PBE0 run on C3H5ClN2O (P21/c) finished: theoretical smallest direct gap = 6.695 eV
DFT-HSE06 run on alpha-Al4SiC4, at 4.5 GPa finished: theoretical smallest direct gap = 2.714 eV, hole mass (harmonic mean over directions) = 1.040 m_e; vs observed: Al4SiC4 (hexagonal wurtzite-type Al4SiC4, P63mc) at ambient pressure: smallest direct gap 3.2 eV (phase modulated spectroscopic ellipsometry)
DD-RSH-CAM run on cristobalite-type GeO2 (P41212), +2% uniaxial strain along [100], other dimensions held finished: theoretical smallest direct gap = 8.289 eV; vs observed: unstrained GeO2 (rutile, P42/mnm): band gap 4.68 eV
DFT (LDA) run on PbHgZn2Te4 (P3m1) finished: theoretical smallest direct gap = 0.968 eV
vdW-DF2 run on MoF6 (R-3) finished: theoretical smallest direct gap = 3.579 eV
DFT-r2SCAN run on LiNbO3-type ZnGeO3 (R3c) finished: theoretical smallest direct gap = 2.377 eV
DFT-HSE06 run on Mg3Zn2CdS3Se3 (Cm) finished: theoretical smallest direct gap = 2.812 eV
B3LYP run on Kr (Fm-3m) finished: theoretical smallest direct gap = 8.817 eV; vs observed: Kr (solid, Fm-3m): band gap 11.61 eV
GW (G0W0 from PBE) run on MgSn2Cl6 (C2/m) finished: theoretical smallest direct gap = 4.943 eV
HSEsol run on PF3 (Ama2) finished: theoretical smallest direct gap = 7.438 eV, median energy of the optical transitions = 13.76 eV
DFT-HSE06 run on BeZn2SSe2 (Imm2) finished: theoretical smallest direct gap = 3.127 eV
evGW0@PBEsol run on ZrPt2Se6 (C2/m), +2.4% biaxial strain in the (001) plane finished: theoretical smallest direct gap = 1.239 eV
QSGW run on BiOF (R-3m) finished: theoretical smallest direct gap = 5.218 eV; vs observed: BiOF (P4/nmm): band gap 3.64 eV (optical gap)
GW (G0W0 from r2SCAN) run on Cd2Zn2Se3Te (C2), -0.5% biaxial strain in the (001) plane finished: theoretical smallest direct gap = 1.751 eV
DFT-r2SCAN run on MgCdZn2S4 (R3m), +1.5% biaxial strain in the (0001) plane finished: theoretical smallest direct gap = 2.159 eV
PBE0 run on WMo2S2Se2Te2 (P3m1), -2% biaxial strain in the (0001) plane finished: theoretical smallest direct gap = 1.308 eV
DFT-HSE06 run on Mo3WTe2S2Se4 (Pm) finished: theoretical smallest direct gap = 0.837 eV
DFT-HSE06 run on RbY2TlSe4 (P-6m2) finished: theoretical smallest direct gap = 3.336 eV
BLYP+D3(BJ) run on GeAsSe (Pnna) finished: theoretical smallest direct gap = 1.657 eV
DFT-HSE06 run on AuTaF6 (R-3) finished: theoretical smallest direct gap = 3.909 eV
sX-LDA run on K5CuAs2 (R-3m) finished: theoretical smallest direct gap = 0.966 eV
DFT-HSE06 run on Rb2O8IBr (I-4m2), at 2.5 GPa finished: theoretical smallest direct gap = 4.705 eV
HSE06+D3 run on C8H4N2 (P21/c), at 4.5 GPa finished: theoretical smallest direct gap = 3.687 eV
LAK run on SnGe4Se3Te2 (I4mm), +2% biaxial strain in the (110) plane finished: theoretical smallest direct gap = 0.495 eV